Computed values

When rhombohedral Ta3Ni4 (R-3, rhombohedral) is calculated with r2SCAN meta-GGA, the formation energy is -0.2 eV/atom.

When trigonal Zn2PCl (P3m1, trigonal) is calculated with PBEsol+D3(BJ), the formation energy is -0.4 eV/atom.

We ran GGA-PBE on MgCo2Sn2S2 (C2/m) and found that its formation energy is -0.2 eV/atom.

We ran DFT-LDA on tetragonal TiMoCr2C2 (P4mm, tetragonal) (remark: doubtful: it includes the strain energy of another functional's geometry) and found that its formation energy is -0.4 eV/atom.

We ran MACE-MPA-0 (machine-learned potential) on rhombohedral GeSb2Te4 (R3m, rhombohedral) (remark: doubtful: it includes the strain energy of another functional's geometry) and found that its formation energy is -0.1 eV/atom. When GeSb2Te4 (layered tetradymite-like, R-3m) is measured, the formation enthalpy is -79.14 kJ/mol (298 K, silver-saturated, extrapolated from 455-505 K, EMF of galvanic cells).

When orthorhombic Hf2TaGeO8 (Pmm2, orthorhombic) is calculated with GGA-PBEsol, the formation energy is -2.8 eV/atom.

When orthorhombic B5P2As2Sb (Imm2, orthorhombic) is calculated with SCAN, the formation energy is -0.1 eV/atom.

When ScNbCS (R3m) is calculated with GGA-PBE (remark: doubtful: it includes the strain energy of another functional's geometry), the formation energy is -1.1 eV/atom.

We ran PET-MAD-S 1.6 (machine-learned potential) on tetragonal Sr6GeN2S (P4/mmm, tetragonal) and found that its formation energy is -1.0 eV/atom.

We ran DFT-LDA on monoclinic In2GeHfO7 (Cm, monoclinic) and found that its formation energy is -2.4 eV/atom.

We ran r2SCAN meta-GGA on cubic BaTiO3 (Pm-3m, cubic) and found that its formation energy is -3.4 eV/atom. Experiment gives BaTiO3 (P4mm) a formation enthalpy of -1660 kJ/mol (298 K, Barin's thermochemical tables).

When SnTiO2S (Pmm2) is calculated with DFT-LDA, the formation energy is -1.9 eV/atom.

When an atomically thin sheet of GaSbSe3 is calculated with RPBE, the formation energy is -0.3 eV/atom.

When trigonal TaBSn2 (P3m1, trigonal) is calculated with GGA-PBEsol, the formation energy is 0.5 eV/atom.

When orthorhombic Nb3CN2 (Amm2, orthorhombic) is calculated with r2SCAN meta-GGA, the formation energy is -1.0 eV/atom.

When hexagonal YAlO3 (P63/mmc) is calculated with PW91 (remark: doubtful: it includes the strain energy of another functional's geometry), the formation energy is -3.3 eV/atom. Measurements on YAlO3 (perovskite, Pnma) find a formation enthalpy of -1813.4 kJ/mol (298 K).

When orthorhombic Au4CuIn2Sn (Pmm2, orthorhombic) is calculated with r2SCAN meta-GGA, the formation energy is -0.1 eV/atom.

When cubic SrBaTi2O6 (Fm-3m, cubic) is calculated with GGA-PBEsol, the formation energy is -3.2 eV/atom.

When tetragonal Hf2Ru3N5 (I4/mmm, tetragonal) is calculated with GGA-PBEsol, the formation energy is -0.5 eV/atom.

When orthorhombic Ta4CoPt6Ge2 (Pbam, orthorhombic) is calculated with GGA-PBE, the formation energy is -0.4 eV/atom.

We ran GGA-PBE on alpha-quartz-type GaAsO4 and found that its formation energy is -1.4 eV/atom. As measured, GaAsO4 (P3121) has a formation enthalpy of -240.6 kcal/mol (298 K).

We ran SevenNet-0 (machine-learned potential) on trigonal Sc2GaN3 (P-3m1, trigonal) and found that its formation energy is -1.3 eV/atom.

When KLaPt2Sb2 (Pmm2) is calculated with PET-OMat-S (machine-learned potential), the formation energy is -0.7 eV/atom.

When trigonal ZrSi3C4 (P3m1, trigonal) is calculated with MACE-MPA-0 (machine-learned potential), the formation energy is -0.1 eV/atom.

When monoclinic TaNbN (Cm, monoclinic) is calculated with LAK (remark: doubtful: it includes the strain energy of another functional's geometry), the formation energy is -1.0 eV/atom.

When tetragonal KNb4O5F (P4/mmm, tetragonal) is calculated with GGA-PBEsol, the formation energy is -2.4 eV/atom.

When rhombohedral HfNiSi4 (R-3m, rhombohedral) is calculated with GGA-PBEsol, the formation energy is -0.4 eV/atom.

We ran GGA-PBE on La3ScO6 (Cm) (remark: doubtful: it includes the strain energy of another functional's geometry) and found that its formation energy is -3.3 eV/atom.

We ran rev-vdW-DF2 on YGe2SbTe5 (P3m1) and found that its formation energy is -0.5 eV/atom.

When tetragonal PbSb2Te4 (I-4m2, tetragonal) is calculated with r2SCAN+SOC (remark: doubtful: it includes the strain energy of another functional's geometry), the formation energy is -0.1 eV/atom.

We ran r2SCAN+rVV10 on trigonal Sn4Ge2Se3Te3 (P3m1, trigonal) (remark: doubtful: it includes the strain energy of another functional's geometry) and found that its formation energy is -0.3 eV/atom.

When orthorhombic ordered W0.5Mo0.5 (Imma, orthorhombic) (initial structure: Imma) is calculated with GGA-PBEsol, the formation energy is 0.0 eV/atom.